Computed values

Crystal, Symmetry, Functional, Remark, Result, expt.
YScFe₂Si₂, P4/nmm, DFT (r2SCAN), -, bulk modulus B_0 91 GPa, -
NiO, P6₃/mmc, hybrid DFT (HSE06), -, "largest local moment 1.68 μ_B; spontaneous magnetization 0.00 T; lowest energy among non-FM spin configurations, referenced to FM -98 meV per magnetic atom", "NiO (rocksalt (cubic), antiferromagnetic, Fm-3m): ordered moment 1.77 μB (for Ni)"
Ag₂MgO₂, P-3m1, DFT (r2SCAN), the magnetic order is undecided, "largest local moment 0.31 μ_B; spontaneous magnetization 0.07 T; magnitude of the spin polarisation P at the Fermi energy 62 %; lowest energy among non-FM spin configurations, referenced to FM 0.0 meV per magnetic atom", -
RhVS₄, Pnma, HSE06+D3, -, volume 15.9 Å3/atom, -
ScSiBi4, C2/m, r2SCAN+rVV10, -, volumetric mass density 8.39 g/cm3; energy relative to the most stable decomposition products 62 meV per atom; cohesive energy per atom 3.44 eV atom⁻¹; electronic DOS g(E_F) 0.29 per eV per atom, -
TiRu₃O₆, P-1, r2SCAN+U, -, volumetric mass density 6.83 g/cm3; energy relative to the most stable decomposition products 84 meV per atom; electronic DOS g(E_F) 0.32 per eV per atom, -
SrMoN₂, Pna2₁, DFT (r2SCAN), -, volumetric mass density 5.18 g/cm3; energy relative to the most stable decomposition products 223 meV per atom; cohesive energy per atom 4.98 eV atom⁻¹, -
BaFe₂TiO₆, R3m, r2SCAN+U, -, ΔE_f -2.48 eV atom⁻¹, -